compound; space group; measured; functional; average volume per atom [Å3/atom]
NbRuGe; P6̄2m; -; r²SCAN; 15.4
CaYZn₂; P4/mmm; -; r²SCAN; 23.2
Cs2LiYBr6; R-3m; -; r²SCAN+rVV10; 33.3
Sm-type Gd; -; Gd (P63/mmc): volume = 33.10 Å³/atom (diffraction); r²SCAN; 34.3
Tl3ZnBr5; I4/mcm; -; r²SCAN+rVV10; 30.7
Sr₅MnFe₄O₁₀; Fmmm; -; r²SCAN+U; 13.9
Ni₃Pd₃Sn₂; Pmmm; -; r²SCAN; 14.3
Ag4O3; C2/c; -; r²SCAN; 16.1
La3Mg3Ni2; C2/m; -; r²SCAN; 25.2
C₁₀H₁₆CaCuO₁₀; P1̄; -; r²SCAN+rVV10; 9.3
Nb₆WMo; Amm2; -; r²SCAN; 17.4
Cu8AuZn4; Pmm2; -; r²SCAN; 12.9